First-principles data

crystal	space group	system	method	remark	result	experiment
CdGaInO4	R3m	-	GGA-PBE	-	average volume per atom 13.3 Å^3/atom	-
NaFeAs	P4/nmm	-1.2% biaxial strain in the (001) plane	GGA-PBEsol	-	a-axis length 3.821 Å; c lattice constant 6.934 Å; density 5.044 g/cc; mean nearest-neighbour distance 2.514 Å; shortest center-to-vertex distance in the Fe coordination polyhedron 2.307 Å; longest Fe bond length in the first coordination shell 2.307 Å	unstrained NaFeAs (tetragonal, P4/nmm): a = 3.949, c = 7.04 Å (powder, diffraction)
Cs4O6TeW	P3	strained +6.75% in shear between [1-100] and [11-20]	GGA-PBE	doubtful	electron band mass 3.23 mₑ	-
IrNiRu2Si8	R3m	under 20 GPa pressure	GGA-PBE	-	average volume per atom 13.4 Å^3/atom	-
Al2CNZr4	P-3m1	ε_biax = +2.4% in the (0001) plane	GGA-PBEsol	-	εzz (z normal to the (0001) plane) -1.632 %	-
Cl3In4N3	Cm	ε_biax = +1% in the (001) plane	GGA-PBEsol	-	average volume per atom 20.8 Å^3/atom	-
Co3O4	Fd-3m	+0.8% biaxial strain in the (111) plane	PET-OMat-S (machine-learned potential)	-	average volume per atom 9.7 Å^3/atom	unstrained Co3O4 (Fd-3m): volume = 9.43 Å³/atom (296 K, diffraction)
Se2SnTe2Zr	-	ultrathin sheet, uniaxial strain εxx = +2.4%, x ∥ shortest lattice vector	GGA-PBE	-	workfunction 5.31 eV	-
MoS4W	P-6m2	-	GGA-PBE	-	calculated direct gap Eg,dir 1.522 eV	MoS4W (alloy, P63/mmc): smallest direct gap = 1.92 eV (80 K, reflectance)
AlIn2N4Sb	I-4	-	GGA-PBEsol	-	lowest Γ-point phonon frequency excluding acoustic modes (imaginary reported as negative) 73.79 1/cm	-
HfSe2Te2Zr	-	ultrathin sheet, biaxially strained in plane by +3%	GGA-PBE	-	IP 5.08 eV	-
TiMoCo	Ima2	+1.2% biaxial strain in the (100) plane	PET-OMat-S (machine-learned potential)	-	total energy per atom referenced to zero strain 3.887 meV per atom; average of the two in-plane principal stresses (tension taken as positive) 3.639 GPa	-
AlB3N3P	Cm	-	DFT-LDA	-	DOS within ~0.4 eV of EF 0.117 states/eV per atom	-
IrNi6PtSi8	Pm	ε_biax = -2.4% in the (001) plane	GGA-PBEsol	-	longest Pt bond length in the first coordination shell 2.797 Å; εzz (z normal to the (001) plane) 2.587 %	-
Sr2MnO4	I4/mmm	-	r²SCAN	not the ground state; doubtful: it includes the strain energy of another functional's geometry	enthalpy of formation -2.77 eV/atom	-
NaO10Ta3Zn2	P4/mmm	-	B3LYP	-	calculated direct gap Eg,dir 2.377 eV	-
zinc-blende magnesium selenide	F-43m	-	vdW-DF-cx	-	calculated direct gap Eg,dir 2.698 eV	band gap = 4.05 eV (zinc blende, 300 K)
MgSe2Zn	P3m1	-	revPBE	-	harmonic mean of the directional hole effective masses 0.363 mₑ	-
GeO7SiY2	Cm	-	mBJ	-	electron band mass 0.67 mₑ	-
MoSe2Te2W	P3m1	under 3 GPa pressure	DFT-LDA	-	average volume per atom 20.4 Å^3/atom	-
titanium(II) sulfide (TiS)	P-6m2	uniaxial strain ∥ [0001]: +1%	PET-OMAD-S (machine-learned potential)	-	average volume per atom 14.4 Å^3/atom	unstrained TiS (R-3m): volume = 14.86 Å³/atom (diffraction)
Cl2YZr	-	ultrathin sheet, biaxially strained in plane by +1.2%	DFT-LDA	-	calculated bandgap energy 0.00 eV	-
Mo2SeTe3	P3m1	+1.5% biaxial strain in the (0001) plane	PBE+D3(BJ)	-	εzz (z normal to the (0001) plane) -0.676 %	-
strontium disilicide (SrSi2)	P4_132	ε_biax = -4.5% in the (111) plane	optB88-vdW	-	lowest Γ-point phonon frequency excluding acoustic modes (imaginary reported as negative) 45.77 1/cm	-